We ran r²SCAN on D03 Fe3Ga and found that its crystal density is 8.10 g/cm^3, its energy above the lowest-energy combination of other phases is 65 meV/atom, its atomisation energy per atom is 4.27 eV/atom and its density of states at the Fermi level is 1.19 per eV per atom. We ran r²SCAN+rVV10 on Hg4BeS5 (space group I-4) and found that its modulus of rigidity is 20 GPa and its elastic modulus (E) is 54 GPa. When NdOCl (space group P4/nmm) is calculated with HSE06, the enthalpy of formation is -3.21 eV/atom. Measurements on it find a formation enthalpy of -1010 kJ/mol (powder, 298 K, oxide melt drop solution calorimetry). We ran r²SCAN, from the Fermi surface on CaIrB (space group Pnma, no. 62) and found that its ⟨ωp⟩ is 3.63 eV. We ran r²SCAN on an Ag2HgGeSeS3(110) slab (space group Pmn21, no. 31) and found that its VBM depth below vacuum is 5.52 eV. When SrCu2(SeO3)2Cl2 (space group P21, no. 4) is calculated with Boltzmann equation in r²SCAN+U (remark: without scattering by spins), the ratio of κph along the most conductive direction to that along the least conductive (300 K, Boltzmann equation, r²SCAN+U) is 1.11, the lattice thermal conductivity along the least conductive direction at 300 K (BTE, r2SCAN+U) is 1.37 W/m·K and the average lattice thermal conductivity at 300 K (r2SCAN+U) is 1.45 W/m·K. When usovite-type Ba2CaCoV2F14 is calculated with r²SCAN+U (remark: without scattering by spins), the κL along a at 300 K (BTE, r2SCAN+U) is 1.07 W/m·K, the b-axis κL at 300 K from the phonon BTE with r2SCAN+U is 1.44 W/m·K, the r²SCAN+U Boltzmann transport lattice thermal conductivity κ_lat along [001] at 300 K is 1.25 W/m·K, the largest eigenvalue of κ_lat (r2SCAN+U, phonon BTE, T = 300 K) is 1.44 W/m·K and the κl,avg (300 K, isotopically pure, BTE, r²SCAN+U) is 1.26 W/m·K. When Hf5TaC6 (space group C2/m, no. 12) is calculated with r²SCAN, the V/N is 12.2 Å³ per atom. When Tl2Cu2SnTe4 (space group Fmm2) is calculated with HSE06, the theoretical minimum direct band gap is 0.99 eV, the crystal density is 7.31 g/cm^3 and the energy above the lowest-energy combination of other phases is 9 meV/atom. We ran r²SCAN on MgAs2O6 (space group P-31m, no. 162) and found that its crystal density is 5.00 g/cm^3, its energy above the lowest-energy combination of other phases is -49 meV/atom and its atomisation energy per atom is 4.49 eV/atom. We ran linear response in r²SCAN on Mo3B2 (space group P4/mbm, no. 127) and found that its total EPC strength is 0.666. We ran PBEsol on C15 LaNi2 (space group Fd-3m) and found that its room-temperature resistivity is 29.8 μΩ·cm. When a CoPdSn4(102) slab (space group P4/mmm, no. 123) is calculated with r²SCAN, the surface energy γ is 0.82 J/m². We ran HSE06 on Rb2Te2 (space group Pbam) and found that its theoretical energy band gap is 1.63 eV. When a V4O9(100) slab (space group Pnma, no. 62) is calculated with r²SCAN, the surface energy γ is 0.37 J/m². We ran r²SCAN on trirutile magnesium tantalate and found that its theoretical Kane energy EP of the lowest direct interband transition is 0.00 eV. When LaAuO2 (space group P63/mmc, no. 194) is calculated with r²SCAN, the crystal density is 7.88 g/cm^3, the energy above the lowest-energy combination of other phases is 62 meV/atom and the atomisation energy per atom is 5.63 eV/atom. We ran r²SCAN on MgPd2Sn2 (space group Pmmn, no. 59) and found that its V/N is 19.7 Å³ per atom. When a Ba3Sn2(100) slab (space group P4/mbm, no. 127) is calculated with r²SCAN+rVV10, the surface energy γ is 0.60 J/m². We ran r²SCAN0 on rock-salt quicklime and found that its static relative permittivity is 12.6. As measured, it has a static permittivity of 11.1 (infrared dielectric response). We ran r²SCAN+rVV10 on the (001) surface of Ba6SnO2 (space group C2/m) and found that its work function is 2.72 eV. We ran r²SCAN+rVV10 on Sr5CrN5 (space group C2/m) and found that its net spin moment is 0.00 Bohr magnetons per atom. We ran r²SCAN+U on Bi2CoMnO6 (space group C2/c) (remark: without LO-TO splitting) and found that its maximum zone-center phonon frequency (no LO-TO splitting) is 626 cm^-1. When hexagonal BTO is calculated with r²SCAN, the bulk modulus is 156 GPa. Measurements on BaTiO3 (P4mm) find a bulk modulus of 162 GPa. We ran r²SCAN+rVV10 on RbTlTiO3 (space group Cmcm, no. 63) and found that its bulk modulus is 46 GPa. We ran r²SCAN+rVV10 on Ti2NbPd (space group Fm-3m, no. 225) and found that its crystal density is 7.73 g/cm^3, its energy above the lowest-energy combination of other phases is 88 meV/atom, its atomisation energy per atom is 5.51 eV/atom and its density of states at the Fermi level is 1.06 per eV per atom. When SrBi2Se4 (space group R-3m) is calculated with Boltzmann equation in r²SCAN+rVV10, the off-diagonal share of the lattice thermal conductivity at 300 K from r2SCAN Boltzmann transport is 8.80 %, the κL anisotropy (max/min) at 300 K from the r²SCAN phonon BTE is 3.38, the smallest principal value of the lattice thermal conductivity tensor at 300 K from the Boltzmann transport equation with r²SCAN is 0.84 W/m·K, the average phonon broadening relative to mode frequency at 300 K from the BTE with the r2SCAN functional is 2.69 % and the average κL at 300 K (BTE, r2SCAN) is 2.18 W/m·K. When Sr4Ti3O10 (space group I4/mmm) is calculated with an optimally tuned hybrid (PBE-based, with a spin-orbit correction), the theoretical optimally tuned hybrid-functional separation between the lowest direct gap and the fundamental gap is 0.31 eV. We ran r²SCAN on Ti6VO12 (space group R-3) and found that its bulk modulus is 198 GPa. When Cu2BeSnS4 (space group I-4, no. 82) (temperature: 300) is calculated with r²SCAN+rVV10, the c-axis lattice thermal conductivity at 300 K from the Boltzmann transport equation with r2SCAN is 7.46 W/m·K. When lanthanum monotelluride (space group P63/mmc, no. 194) is calculated with r²SCAN+rVV10, the crystal density is 6.42 g/cm^3, the energy above the lowest-energy combination of other phases is 85 meV/atom, the atomisation energy per atom is 5.12 eV/atom and the density of states at the Fermi level is 0.63 per eV per atom. Experimentally, LaTe (cubic, Fm-3m) has a density of 6.68 g/cm³ (theoretical density). When a MoRu3(20-21) slab (space group P63/mmc, no. 194) is calculated with r²SCAN, the surface energy γ is 2.95 J/m².